{"formula": "NbVO4 (100) surface", "sg": "P-421m", "case": "4.7 Å film", "xc": "DFT-LDA", "net magnetic moment μ [μB per atom]": 0.33}
{"formula": "Al3P2As (100) surface", "sg": "Pmn21", "case": "5.9 Å film", "xc": "DFT (PBE)", "surface energy σ [J m⁻²]": 0.87}
{"formula": "WZ InP (10-10) surface", "case": "10.9 Å film", "lab value": "InP (F-43m): electron affinity 4.4 eV (300 K)", "xc": "HSE06@PBE", "electron affinity [eV]": 4.02}
{"formula": "Sn2Si3C4Ge", "sg": "Cm", "xc": "DFT (PBEsol)", "electronic DOS in a window of about ±0.4 eV centered on the Fermi energy [states/eV per atom]": 0.119}
{"formula": "AgH", "sg": "P3m1", "case": "neutral silver monovacancy, 36-atom cell", "xc": "DFT (PBEsol)", "avg. 1NN radial relaxation around the defect (+ outward, − inward) [angstrom]": -0.083, "displacement d_max of the most displaced host atom [angstrom]": 0.176}
{"formula": "ZnCu2O4", "sg": "Fddd", "case": "neutral fluorine interstitial, 28-atom cell", "xc": "DFT (PBE)", "net spin magnetisation per cell [Bohr magnetons]": 1, "largest atomic spin magnetic moment [Bohr magnetons]": 0.353}
{"formula": "BiSb3Se3Te3", "sg": "Cm", "case": "neutral antimony monovacancy (site 3 of 3), 30-atom cell, from the pure elements", "xc": "PET-OMat-S+D3(BJ) (machine-learned potential)", "E_f [eV]": 1.62}
{"formula": "Ga2BaAs2 (010) surface", "sg": "P21/c", "case": "5.1 Å film", "xc": "DFT (PBE)", "surface energy σ [J m⁻²]": 0.58}
{"formula": "RuNi", "case": "(101) film, about 8 Å thick ({111} on the underlying cubic axes)", "xc": "DFT-LDA", "electronic DOS in a window of about ±0.2 eV centered on the Fermi energy [states/eV per atom]": 1.490}
{"formula": "δ-WN", "sg": "P-6m2", "lab value": "volume 10.23 Å³/atom (diffraction)", "xc": "DFT (PBE)", "cell volume per atom [A^3/atom]": 10.3}
{"formula": "Sn2GeCSi4O16", "sg": "C2", "xc": "MACE-MPA-0 (machine-learned potential)", "B0 [GPa]": 24}
{"formula": "HfTaS3Se", "sg": "P3m1", "case": "neutral S vacancy (site 1 of 3), 24-atom cell", "xc": "rev-vdW-DF2", "electronic DOS in a window of about ±0.4 eV centered on the Fermi energy [states/eV per atom]": 0.347}
{"formula": "Sn2RbKO3", "sg": "R-3m", "case": "neutral rubidium monovacancy, 28-atom cell, from the pure elements", "xc": "DFT-LDA", "E_f [eV]": 3.06}
{"formula": "HfTiTa2O8", "sg": "I4/mmm", "xc": "DFT (r2SCAN)", "remark": "doubtful: it includes the strain energy of another functional's geometry", "mixing energy relative to HfTaO4 and TiTaO4 in the P4/mmm structure [meV per atom]": -29.33}
{"formula": "Cs3KBr2I2", "sg": "R-3m", "xc": "DFT (PBEsol)", "calculated electronic band gap [eV]": 3.79}
{"formula": "SrN2", "sg": "I4/mmm", "xc": "DFT (r2SCAN)", "electronic DOS in a window of about ±0.2 eV centered on the Fermi energy [states/eV per atom]": 0.516, "average vF [10⁵ m/s]": 5.017}